Simulation summary

LaScO3 (lanthanum scandate) (R-3c, no. 167) by PBEsol -> lowest optical phonon at the zone centre (negative if imaginary) -65.03 cm⁻¹, mean electronic relative permittivity 5.122, long-wavelength refractive index (mean over directions) 2.263, birefringence (extraordinary less ordinary index) -0.108 [experiment: LaScO3 (Pnma): refractive index 2.11 (film, ellipsometry at 400 nm)]
BiSbSe2Te, 2D sheet, ε_biax = +1.5% in plane by rSCAN -> ionization potential 5.92 eV
CdPb2As2 (Cmc2_1, no. 36), +1.5% [100]/[001] shear strain by PBE -> mean distance to the nearest neighbour 2.851 Å, shortest distance from Pb to its first shell of neighbours 2.982 Å, longest distance from Pb to its first shell of neighbours 3.221 Å
SnO2 (P63/mmc) by PET-OMat-S (machine-learned potential) -> volume 29.4 Å³ per atom [experiment: SnO2 (P42/mnm): volume 11.92 Å³/atom (diffraction)]
orthorhombic sodium fluoroborate, +1.2% [010]/[001] shear strain by PBEsol -> calculated smallest direct gap 8.184 eV
Li2HfO3 (lithium hafnate) (C2/c, no. 15) by PBEsol (remark: without LO-TO splitting) -> top optical phonon 747 cm⁻¹
Ti6GaAl5 (C2/m) by LDA (remark: doubtful: it includes the strain energy of another functional's geometry) -> energy of formation -0.46 eV per atom
ScBiSnSe4, 2D sheet by LDA -> calculated band gap 0.85 eV
orthorhombic silver sulphate (Fddd, no. 70), (100) plane strained biaxially by -2% by PBEsol (remark: doubtful) -> hole mass (harmonic mean over directions) 1.199 m_e
GaInSc2O6 (P-6m2, no. 187) by PBEsol -> energy of formation -2.61 eV per atom
dhcp gold, +1.5% uniaxial strain parallel to [0001] by PBEsol -> lattice constant a 2.872 Å, lattice constant c 9.718 Å, density 18.84 g/cm³, mean distance to the nearest neighbour 2.872 Å, shortest distance from Au to its first shell of neighbours 2.872 Å, longest distance from Au to its first shell of neighbours 2.942 Å [experiment: unstrained Au (fcc, Fm-3m): density 19.32 g/cm³ (273 K)]
2H-tungsten diselenide by LDA -> lowest optical phonon at the zone centre (negative if imaginary) 25.42 cm⁻¹
WS2 (tungsten disulfide), 2D sheet, ε_biax = +0.5% in plane by PBE -> ionization potential 5.72 eV
GeBiSb3S7 (P3m1, no. 156) by rev-vdW-DF2 -> volume 23.9 Å³ per atom
HgTe (P3221), at 0.5 GPa by rev-vdW-DF2 -> volume 31.6 Å³ per atom [experiment: HgTe (F-43m) at ambient pressure: volume 33.50 Å³/atom (diffraction)]
Ge (germanium) by LDA -> volume 22.2 Å³ per atom [experiment: volume 22.64 Å³/atom (298 K, diffraction)]